DFT results

Q: What does r2SCAN give for AgRhC2O6 (space group P63/m)?
A: The cell volume per atom is 11.0 Å³ per atom.

Q: What does r2SCAN+rVV10 give for AuCl (space group I41/amd)?
A: The cell volume per atom is 24.3 Å³ per atom.

Task: estimate the r2SCAN result for OsZrTe (space group F-43m).
Answer: cell volume per atom 21.1 Å³ per atom

Task: estimate the r2SCAN result for LiF.
Answer: cell volume per atom 7.9 Å³ per atom
When it is measured, the volume is 8.17 Å³/atom (diffraction).

Q: What does PBEsol give for LaSi2 (space group P6/mmm)?
A: The cell volume per atom is 20.9 Å³ per atom.

Task: estimate the r2SCAN result for MoLi6N4 (space group P42/nmc).
Answer: cell volume per atom 9.8 Å³ per atom

Task: estimate the r2SCAN+rVV10 result for CuLu2TlTe4 (space group R3m).
Answer: cell volume per atom 29.9 Å³ per atom

Task: estimate the r2SCAN+rVV10 result for Hf3Ba3GeS10 (space group P-1).
Answer: cell volume per atom 25.0 Å³ per atom

Task: estimate the r2SCAN result for Pb2SrN2 (space group P-3m1).
Answer: cell volume per atom 21.1 Å³ per atom

Q: What does r2SCAN+rVV10 give for ZnAgRbTe2 (space group P21/c)?
A: The cell volume per atom is 29.7 Å³ per atom.

Task: estimate the r2SCAN+rVV10 result for PbRb2O3 (space group Cmc21).
Answer: cell volume per atom 20.0 Å³ per atom
Measurements on it find a volume of 20.34 Å³/atom (diffraction).

Task: estimate the r2SCAN result for ZrSiS (space group R-3m).
Answer: cell volume per atom 20.9 Å³ per atom
As measured, ZrSiS (P4/nmm) has a volume of 16.95 Å³/atom (diffraction).

Q: What does r2SCAN give for Tl3BO3 (space group P63/m)?
A: The cell volume per atom is 20.1 Å³ per atom.
In the lab, it shows a volume of 20.09 Å³/atom (diffraction).

Task: estimate the r2SCAN result for Zn2SiSe4 (space group I-4).
Answer: cell volume per atom 23.3 Å³ per atom

Task: estimate the r2SCAN+rVV10 result for huanzalaite (WMgO4).
Answer: cell volume per atom 10.8 Å³ per atom
As measured, it has a volume of 11.00 Å³/atom (diffraction).

Q: What does r2SCAN give for ordered Ba0.5Ca0.5TeS3 (space group R3)?
A: The cell volume per atom is 29.5 Å³ per atom.

Task: estimate the optB86b-vdW result for SrLiSb (space group Pnma).
Answer: cell volume per atom 26.9 Å³ per atom
In the lab, SrLiSb (Pnma) shows a volume of 27.29 Å³/atom (diffraction).

Q: What does r2SCAN give for Sr2Pd2Pt2P3 (space group I-4m2)?
A: The cell volume per atom is 18.9 Å³ per atom.

Task: estimate the r2SCAN result for RhMgCaH6 (space group F-43m).
Answer: cell volume per atom 10.7 Å³ per atom

Q: What does r2SCAN+rVV10 give for In2CdI4 (space group I-42m)?
A: The cell volume per atom is 37.5 Å³ per atom.

Q: What does r2SCAN give for Lu2O2S (space group P-3m1)?
A: The cell volume per atom is 15.5 Å³ per atom.

Q: What does PBEsol give for Dy2Rh2CuBi2 (space group P-4m2)?
A: The cell volume per atom is 20.7 Å³ per atom.

Q: What does HSE06 give for cubic double perovskite BiKRb2F6?
A: The cell volume per atom is 21.9 Å³ per atom.
Measurements on it find a volume of 20.56 Å³/atom (diffraction).

Q: What does r2SCAN give for Sr2Cu2O5 (space group Pbam)?
A: The cell volume per atom is 12.3 Å³ per atom.